r²SCAN gives CaSc2O4 (Pnma) (at 20 GPa) a calculated min. direct gap of 3.956 eV.
r2SCAN-L gives Gd2CuO4 (I4/mmm) (at 8 GPa) a magnetic moment of 2.0 μB per atom.
r²SCAN predicts that zinc selenide (No. 160) has a volume of 23 Å³ per atom. Experiment gives ZnSe (F-43m) a volume of 22.55 Å³/atom (diffraction).
MACE-MPA-0 (machine-learned potential) predicts that VWHf2C4 (No. 166) has a C44 of 220.7 GPa, a Hill-averaged Poisson ratio of 0.257, a polycrystalline longitudinal sound velocity of 6.808 km s⁻¹, a polycrystalline transverse sound velocity of 3.895 km s⁻¹ and a θD^el of 579.8 K.